ScP (P6_3/mmc, hexagonal) / r²SCAN / volume per atom: 19.5 Å³ per atom; vs observed: ScP (Fm-3m): volume 18.74 Å³/atom (diffraction)
SrZrTeO6 (P312, trigonal), at 9 GPa / MACE-MPA-0 (machine-learned potential) / volume per atom: 14.1 Å³ per atom
Ca4NiAg3 (Pmm2) / GGA-PBEsol / volume per atom: 24.6 Å³ per atom
C14H14N4O6 (P-1) / PET-OMat-S+D3(BJ) (machine-learned potential) / volume per atom: 8.8 Å³ per atom; vs observed: volume 9.09 Å³/atom (100 K, diffraction)